Computed values

platinum diselenide (space group P3̄m1) / revPBE (remark: it relaxed far from the starting structure) / lattice constant a: 3.771 Å / lattice constant c: 8.731 Å [measured: a = 3.724, c = 5.062 Å (trigonal, C6)]
orthorhombic calcium chloride (space group Pnnm) / BEEF-vdW / lattice constant a: 6.364 Å / lattice constant b: 6.608 Å / lattice constant c: 4.214 Å [measured: a = 6.261, b = 6.429, c = 4.167 Å (298 K, X-ray powder diffraction, on the paper's own axes)]
boron subphosphide (space group R3̄m) / PBE0 / lattice constant a: 5.965 Å / lattice constant c: 11.791 Å [measured: a = 5.99, c = 11.84 Å (rhombohedral)]
tungsten tetrachloride (space group C2/m) / r²SCAN0 / lattice constant a: 12.259 Å / lattice constant b: 6.427 Å / lattice constant c: 8.292 Å / cell angle β: 130.55 degrees [measured: a = 11.782, b = 6.475, c = 8.062 Å (single crystal, single-crystal X-ray diffraction, on the paper's own axes)]
C15 ZrFe₂ / HSE06+D3 / lattice constant a: 7.120 Å [measured: a = 7.07 Å (cubic)]
mercuric sulfate (space group Pmn2₁) / optB86b-vdW / lattice constant a: 6.624 Å / lattice constant b: 4.816 Å / lattice constant c: 4.878 Å [measured: a = 6.572, b = 4.778, c = 4.812 Å (diffraction, on the paper's own axes)]
CuP2 (space group P21/c) / PBE0 / lattice constant a: 5.805 Å / lattice constant b: 4.812 Å / lattice constant c: 7.530 Å / cell angle β: 112.55 degrees [measured: a = 5.8, b = 4.806, c = 7.526 Å (X-ray diffraction, on the paper's own axes)]
rhombohedral bismuth telluride (space group R3̄m) / revPBE+D3 / lattice constant a: 4.352 Å / lattice constant c: 30.057 Å [measured: a = 4.395, c = 30.44 Å (tellurobismutite)]
hexagonal MnPtGa / PBE / lattice constant a: 4.347 Å / lattice constant c: 5.534 Å [measured: a = 4.334, c = 5.583 Å (single crystal, 300 K, single-crystal X-ray diffraction)]
delafossite silver gallium oxide (space group R3̄m) / r2SCAN / lattice constant a: 2.984 Å / lattice constant c: 18.626 Å [measured: a = 2.989, c = 18.523 Å (3-layer polytype, powder XRD)]
orthorhombic yttrium orthoferrite / PBEsol / lattice constant a: 5.610 Å / lattice constant b: 7.516 Å / lattice constant c: 5.220 Å [measured: a = 5.576, b = 7.6, c = 5.28 Å (powder XRD, on the paper's own axes)]
RbTbSe2 (space group R-3m) / PBEsol / lattice constant a: 4.185 Å / lattice constant c: 23.584 Å [measured: a = 4.22, c = 23.631 Å (153 K, X-ray diffraction)]